[r2SCAN+rVV10] Bi2YO4Br (P4/mmm), (001) face: E_vac − E_VBM = 6.86 eV
[derived from AMSET without the carriers' screening of phonons (r2SCAN's bands fitted to HSE06's, with spin-orbit coupling), and from the phonons' Boltzmann equation (r2SCAN+rVV10)] ZnInAsSe (R3m): peak p-type ZT at 600 K with the lattice thermal conductivity scaled from 300 K = 0.121
[HSE06 hybrid DFT] kalsilite AlKSiO4 (P31c) (remark: without LO-TO splitting): highest phonon wavenumber at q = 0 (without LO–TO splitting) = 1119 cm-1
[G0W0 with the Wannier-Mott model (from r2SCAN)] ZnHg2S3 (Cmc2_1) (remark: with the binding by the Wannier-Mott model): calculated E_g^opt (G0W0+BSE) = 1.26 eV, G0W0-BSE energy of the first direct exciton = 1.26 eV
[r2SCAN meta-GGA] InTi5Sb2 (I4/mcm): crystal density = 6.65 g/cm3, E_hull (compound itself excluded from the hull) = -7 meV/atom, energy of cohesion = 4.33 eV/atom, DOS(E_F) = 0.68 per eV per atom
[r2SCAN meta-GGA] Pd6Ca2As2P3 (I4/mmm): bulk modulus B_0 = 120 GPa
[strained cells' levels (r2SCAN, without spin-orbit coupling)] MgB4 (Pnma), temperature: 900, bands: hse06, carriers: electrons, doping: 19: electron deformation potential = 1.9 eV
[r2SCANh] lithium cadmium borate (LiCdBO3) (P-1): atomic volume = 10.9 Å³ per atom [experiment: volume 10.99 Å³/atom (diffraction)]
[r2SCAN meta-GGA] B2 GaCo: current spin polarisation (positive for majority spin) = 0.00 %, lowest Drude plasma frequency in any crystal direction = 4.61 eV, intraband plasma frequency maximised over crystal directions = 4.61 eV, resistivity × mean free path (ρλ) = 13.4 10⁻¹⁶ Ω m², ρλ along the best axis = 13.4 10⁻¹⁶ Ω m², highest ρλ among the transport axes = 13.4 10⁻¹⁶ Ω m²
[r2SCAN meta-GGA] AgMgGaTe3 (Cc), (010) surface: surface energy σ = 0.27 J/m2
[r2SCAN meta-GGA] rock-salt ZrC (Fm-3m): plasma energy ħω_p (r2SCAN) = 3.22 eV, phonon-limited resistivity at 77 K from the Ziman formula (r2SCAN) = 0.92 uOhm cm, electron transport lifetime τ_tr at room temperature (Drude model, r2SCAN) = 25.9 fs, temperature coefficient of the phonon-limited resistivity at room temperature in r2SCAN = 0.505 % per K, resistivity ratio of the least conductive to the most conductive direction at the r2SCAN level = 1.00, phonon-limited resistivity at room temperature along the most conductive direction (r2SCAN) = 18.17 uOhm cm
[r2SCAN meta-GGA] InPd5Te (P4/mmm): bulk resistivity at room temperature = 26.5 uOhm cm
[r2SCAN+U] MnNa2GeO4 (Pc), (010) face: E_vac − E_VBM = 4.70 eV
[r2SCAN meta-GGA] Nb5Te4 (I4/m), (100) face: electron work function = 4.05 eV
[r2SCAN+rVV10] BeK4P2 (R-3m): aa component of the lattice thermal conductivity tensor at room temperature (BTE with r2SCAN force constants) = 1.74 W m⁻¹ K⁻¹, r2SCAN lattice thermal conductivity κ_L in the b direction at room temperature from the phonon Boltzmann equation = 1.74 W m⁻¹ K⁻¹, c-axis lattice thermal conductivity at room temperature from the Boltzmann transport equation with r2SCAN = 1.51 W m⁻¹ K⁻¹, thermal-conductivity-weighted median phonon mean free path at room temperature from r2SCAN BTE calculations = 14.7 nm, Tr(κ_L)/3 of the isotopically pure material at room temperature (BTE, r2SCAN functional) = 1.67 W m⁻¹ K⁻¹, four-phonon scattering fraction for heat-carrying modes at room temperature from the Boltzmann transport equation with r2SCAN = 11.9 %
[the Bethe-Salpeter equation (on r2SCAN's bands)] α-strontium metagermanate: BSE-calculated electron–hole binding energy of the lowest-lying spin-singlet exciton = 0.844 eV, exciton singlet–triplet splitting = 251.3 meV, energy of the first non-dark singlet exciton relative to the lowest singlet = 69 meV, first bright exciton energy above S_1 = 230 meV